DFT results

Crystal & Space group & Functional & E$_{form}$ [eV/atom] & experiment \\
\hline
Sr$_3$FeTiO$_7$ & I4mm & r²SCAN+U & -2.90 & - \\
YPb2 & Cmcm & r2SCAN meta-GGA & -0.51 & YPb2 (phase not stated): formation enthalpy = -111.7 kJ/mol, or -0.3859 eV/atom (direct isoperibol calorimetry) \\
LaIr$_2$As$_2$ & P4/nmm & DFT (PBEsol) & -0.81 & - \\
La$_2$SiN$_3$ & Cmce & r2SCAN meta-GGA & -1.51 & - \\
ordered CaCd$_{0.5}$Zn$_{0.5}$S$_2$ & I$\bar{4}$2m & r2SCAN meta-GGA & -1.47 & - \\
Ag$_2$CuFeO$_4$ & P2/m & r²SCAN+U & -0.87 & - \\
Zr$_2$CuGeSi$_3$ & Cmcm & r2SCAN meta-GGA & -0.59 & - \\
TaNb$_2$WS$_8$ & Imm2 & rev-vdW-DF2 & -1.07 & - \\
LuZr$_2$N$_3$ & Immm & r2SCAN meta-GGA & -1.99 & - \\
SrMg$_2$Bi$_2$ & P$\bar{3}$m1 & r2SCAN meta-GGA & -0.76 & - \\
VCoSb & F$\bar{4}$3m & r2SCAN meta-GGA & -0.18 & - \\
GeAs$_4$Te$_7$ & P$\bar{3}$m1 & vdW-DF-cx & -0.03 & - \\
Nb$_6$MoRu & I4/mmm & r²SCAN+rVV10 & -0.17 & - \\
α2-Au$_3$Zn & - & r2SCAN meta-GGA & -0.15 & - \\
Sc2NiGaGe5 & Amm2 & r2SCAN meta-GGA & -0.45 & - \\
AgGa$_3$As$_2$Se$_2$ & P$\bar{4}$m2 & r2SCAN meta-GGA & -0.48 & - \\
BiSc$_4$Te$_3$ & R$\bar{3}$m & r2SCAN meta-GGA & -1.17 & - \\
proustite (Ag$_3$AsS$_3$) & - & HSE06 hybrid DFT & -0.18 & formation enthalpy = -111.3 kJ/mol (powder, 298 K, high-temperature reaction calorimetry) \\
CdAs$_2$ & P$\bar{3}$m1 & r²SCAN+D4 & 0.08 & CdAs2 (I4122): formation enthalpy = -23.4 kJ/mol (emf of a molten-salt cell) \\
CaAgSi$_2$ & Cmcm & r2SCAN meta-GGA & -0.26 & - \\
Re$_2$AlSi$_3$ & P4mm & r2SCAN meta-GGA & -0.35 & - \\
CaLa$_3$Si$_8$ & P$\bar{4}$m2 & r2SCAN meta-GGA & -0.63 & - \\
CoZn$_3$ & I4/mmm & r2SCAN meta-GGA & -0.03 & - \\
ZnRh$_2$O$_4$ & Fd$\bar{3}$m & HSE06 hybrid DFT & -1.16 & - \\
SrHf$_4$S$_8$ & C2/m & r²SCAN+rVV10 & -1.91 & - \\
Er$_2$Fe$_3$Al & R$\bar{3}$m & r2SCAN meta-GGA & -0.18 & - \\
ZrNbAl$_6$ & P4/mmm & r2SCAN meta-GGA & -0.48 & - \\
Ba$_2$MnTe$_3$ & Pnma & r2SCAN meta-GGA & -1.62 & - \\
ordered Cd$_{0.25}$Zn$_{0.75}$S & P3m1 & r2SCAN meta-GGA & -0.92 & - \\
beta-CrPO$_4$ & - & r²SCAN+U & -2.47 & - \\
Tb$_2$NiIr & P2$_1$/m & r2SCAN meta-GGA & -0.70 & - \\
YMgCu4 & F-43m & r2SCAN meta-GGA & -0.23 & - \\